First-principles data

At the r2SCAN+rVV10 level, CaMgGeO4 (Pnma) shows a static dielectric constant of 7.3. According to DFT-r2SCAN, CsZnSb(SO4)3 (P6_3) has a static dielectric constant of 8.8. At the DFT-HSE06 level, Sc(CN2)F (C2/c) shows a static dielectric constant of 9.4. According to r2SCAN+rVV10, NaAuSe (Cmcm) has a static dielectric constant of 17.1. According to DFT-r2SCAN, CsNbWO6 (Cc) has a static dielectric constant of 56.8. Experiment gives GaSe (P-6m2) a static permittivity of 9.8 (in the basal plane, infrared channel spectra). At the r2SCAN+rVV10 level, GaSe (P-6m2) shows a static dielectric constant of 9.0. At the DFT-r2SCAN level, Be3TaBO7 (R3m) shows a static dielectric constant of 11.3. At the DFT-HSE06 level, BaCN2 (R-3m) shows a static dielectric constant of 9.1. According to DFT-r2SCAN, RbCuTiTe3 (C222_1) has a static dielectric constant of 11.3. According to r2SCAN+rVV10, Mg(ClO2)2 (P-1) has a static dielectric constant of 5.7. According to r2SCAN+rVV10, K2PdP2 (Cmcm) has a static dielectric constant of 10.9. According to DFT-r2SCAN, CsAgO (I4/mmm) has a static dielectric constant of 7.0. According to DFT-r2SCAN, CaPtO3 (Cmcm) has a static dielectric constant of 12.3. At the DFT-r2SCAN level, TlReO4 (Cmc2_1) shows a static dielectric constant of 10.2. According to DFT-HSE06, Li2LaO2(OH) (P2_1/m) has a static dielectric constant of 15.0. At the DFT-r2SCAN level, Ca2MgGaN3 (Cm) shows a static dielectric constant of 18.8.